DFT results

Calculations on GaAlN2 (P3m1) (on the lattice of InAlN2) with DFT-HSE06 yield a computed band gap Eg of 2.50 eV.
Calculations on ordered TiCl1.5I1.5 (Amm2) with DFT-PBE yield a computed band gap Eg of 0.00 eV.
With DFT-PBE, we obtain for Au5Sb (R32) a computed band gap Eg of 0.00 eV.
With GW (G₀W₀@PBE), we obtain for C2Si (P3m1) a computed band gap Eg of 2.18 eV.
Calculations on ordered Zr0.25Hf0.75O2 (P2/m) (fixed ZrTi3O8 cell) with HSE03 yield a computed band gap Eg of 5.59 eV.
Calculations on Nb3Ta4C7 (R3m) (-1% equibiaxial strain in (0001)) with DFT-PBEsol yield a computed band gap Eg of 0.00 eV.
Calculations on Sn3Co7Au2 (P3m1) with WC yield a computed band gap Eg of 0.00 eV.
Calculations on C14 Laves phase CrBe2 (-1.6% equibiaxial strain in (10-10)) with DFT-PBEsol (remark: doubtful) yield a computed band gap Eg of 0.00 eV.
Calculations on Zn2MgTe3 (P-4m2) (strained +2.25% in shear between [100] and [001]) with DFT-PBE yield a computed band gap Eg of 1.53 eV.
Calculations on HgCd5S5Se (P31m) with PBE0 yield a computed band gap Eg of 2.47 eV.
Calculations on Ga2AlP2As (P3m1) with DFT-r2SCAN yield a computed band gap Eg of 1.63 eV.
Calculations on B4 magnesium monosulfide with GW (G₀W₀@PBE) yield a computed band gap Eg of 5.12 eV.
With RPBE, we obtain for Ni3RuSi8 (Cmmm) a computed band gap Eg of 0.00 eV.
As measured, unstrained MoN (hexagonal, ordered, P63mc) has a band gap of 0 eV (a metal, no gap). Calculations on MoN (P63/mmc) (+2% biaxial strain in the (0001) plane, other dimensions held) with PBE+rVV10L yield a computed band gap Eg of 0.00 eV.
Calculations on V2CaAs2 (P-3m1) (+0.75% equibiaxial strain in (0001)) with DFT (LDA) yield a computed band gap Eg of 0.00 eV.
Calculations on GeSc4Te7 (P-3m1) with vdW-DF-cx yield a computed band gap Eg of 0.41 eV.
Experiment gives unstrained LaCl3 (P63/m) a band gap of 7.0 eV. With HSE06@PBE, we obtain for hexagonal LaCl3 (P63/m) (+3.6% biaxial strain in the (0001) plane, other dimensions held) a computed band gap Eg of 6.22 eV.
With DFT-PBEsol, we obtain for ordered EuHg0.5Cd0.5 (Fm-3m) a computed band gap Eg of 0.00 eV.
With DFT-PBEsol, we obtain for La4Ni3O10 (I4/mmm) (+1% uniaxial strain along [001]) a computed band gap Eg of 0.00 eV.
With LAK, we obtain for SnZn2SiN4 (Pc) a computed band gap Eg of 1.91 eV.
When LaLuO3 (Pnma) is measured, the optical gap is 5.6 eV (at an unstated temperature, on a single crystal). With PBE0@PBE, we obtain for LaLuO3 (lanthanum lutetium oxide) (P3m1) (remark: doubtful: the k-points may have missed a band edge, or a crossing of bands) a computed band gap Eg of 6.80 eV.
With HSE06@PBE, we obtain for SnGe3Se2Te2 (Pm) a computed band gap Eg of 0.66 eV.
Calculations on orthorhombic CaHfO3 (Pnma) (+0.5% biaxial strain in the (100) plane) with HSE06@PBE yield a computed band gap Eg of 6.45 eV.
Calculations on Na2S (sodium monosulfide) (Fm-3m) with GW (G₀W₀@PBE) yield a computed band gap Eg of 4.50 eV.
With DFT-PBE, we obtain for ordered Sn0.5Si0.5O2 (Cmmm) a computed band gap Eg of 1.71 eV.
With PBE+D3, we obtain for ordered Mg0.5Cd0.5Te (P-4m2) a computed band gap Eg of 1.37 eV.
Calculations on Ta2LiCsO6 (R3m) with AM05 yield a computed band gap Eg of 2.91 eV.
With DFT (LDA), we obtain for a sheet of MoSeTe (+2.4% biaxial strain in its plane) a computed band gap Eg of 1.09 eV.
With DFT-r2SCAN, we obtain for TiZr2Se6 (Immm) a computed band gap Eg of 0.00 eV.
Calculations on CuKSeO6 (P312) (at 12 GPa) with mBJ yield a computed band gap Eg of 1.45 eV.
Calculations on CdSiN2 (P3m1) (on the lattice of ZnSiN2) with r2SCAN0 yield a computed band gap Eg of 2.23 eV.
Calculations on ordered Mo3Ga0.5Al0.5 (Pm-3) with DFT-PBE yield a computed band gap Eg of 0.00 eV.